{"formula": "rhombohedral AuBaCaGa", "sg": "#160", "case": "cell parameters taken from BaCaIrGa", "xc": "DFT-PBEsol", "resistivity at 300 K [μΩ cm]": 92}
{"formula": "orthorhombic GaRu3Sc2", "sg": "#65", "xc": "DFT-PBEsol", "resistivity at 300 K [μΩ cm]": 18}
{"formula": "monoclinic CNNb2Ru2", "sg": "#6", "case": "cell parameters taken from Mo2Ru2CN", "xc": "DFT-r2SCAN", "resistivity at 300 K [μΩ cm]": 57}
{"formula": "tetragonal MgPPd5", "sg": "#123", "xc": "DFT-PBEsol", "resistivity at 300 K [μΩ cm]": 12}
{"formula": "tetragonal AgTi2", "sg": "#139", "xc": "DFT-PBEsol", "resistivity at 300 K [μΩ cm]": 25}
{"formula": "trigonal HfNW", "sg": "#157", "xc": "DFT-PBEsol", "resistivity at 300 K [μΩ cm]": 35}
{"formula": "orthorhombic N2NbTi", "sg": "#51", "xc": "DFT-PBEsol", "resistivity at 300 K [μΩ cm]": 24}
{"formula": "ZnScS2", "sg": "R-3m", "xc": "DFT-r2SCAN", "resistivity at 300 K [μΩ cm]": 69}
{"formula": "ZrTiAgIn", "sg": "P4mm", "xc": "DFT-PBEsol", "resistivity at 300 K [μΩ cm]": 29}
{"formula": "trigonal CuPd", "sg": "#156", "case": "cell parameters taken from RhPd", "xc": "DFT-r2SCAN", "resistivity at 300 K [μΩ cm]": 5, "expt.": "unstrained CuPd (Pm-3m): resistivity 5.48 μΩ cm (polycrystal, 295 K, resistometry)"}
{"formula": "MgCd5", "sg": "P-62m", "xc": "DFT-PBEsol", "resistivity at 300 K [μΩ cm]": 11}
{"formula": "tetragonal LuN3Zr2", "sg": "#139", "xc": "DFT-PBEsol", "resistivity at 300 K [μΩ cm]": 15}
{"formula": "tetragonal Ni2PdSc3", "sg": "#123", "xc": "DFT-PBEsol", "resistivity at 300 K [μΩ cm]": 11}
{"formula": "trigonal AsIn3P2", "sg": "#164", "case": "uniaxial [0001] strain of -0.5%", "xc": "DFT-r2SCAN", "resistivity at 300 K [μΩ cm]": 44}
{"formula": "rhombohedral AuMg2Zn3", "sg": "#166", "xc": "DFT-r2SCAN", "resistivity at 300 K [μΩ cm]": 9}
{"formula": "tetragonal ScSr2", "sg": "#139", "xc": "DFT-PBEsol", "remark": "doubtful", "resistivity at 300 K [μΩ cm]": 138}
{"formula": "cubic MgPt7", "sg": "#225", "xc": "DFT-r2SCAN", "resistivity at 300 K [μΩ cm]": 11}
{"formula": "cubic CuGaRh2", "sg": "#225", "xc": "DFT-PBEsol", "resistivity at 300 K [μΩ cm]": 8}
{"formula": "monoclinic Al3Ta2", "sg": "#12", "case": "cell parameters taken from V2Al3", "xc": "DFT-r2SCAN", "resistivity at 300 K [μΩ cm]": 21}
{"formula": "tetragonal AuHf", "sg": "#123", "xc": "DFT-PBEsol", "resistivity at 300 K [μΩ cm]": 21}
{"formula": "NbPt2Al", "sg": "P4/mmm", "xc": "DFT-r2SCAN", "resistivity at 300 K [μΩ cm]": 19}
{"formula": "HfZr4Zn", "sg": "P4/mmm", "xc": "DFT-r2SCAN", "resistivity at 300 K [μΩ cm]": 77}
{"formula": "cubic Cu3Pt", "sg": "#221", "xc": "DFT-PBEsol", "resistivity at 300 K [μΩ cm]": 3, "expt.": "resistivity 2.7 μΩ cm (298 K, ordered, phonon part only)"}
{"formula": "orthorhombic Al2CuIrW2", "sg": "#22", "xc": "DFT-PBEsol", "resistivity at 300 K [μΩ cm]": 32}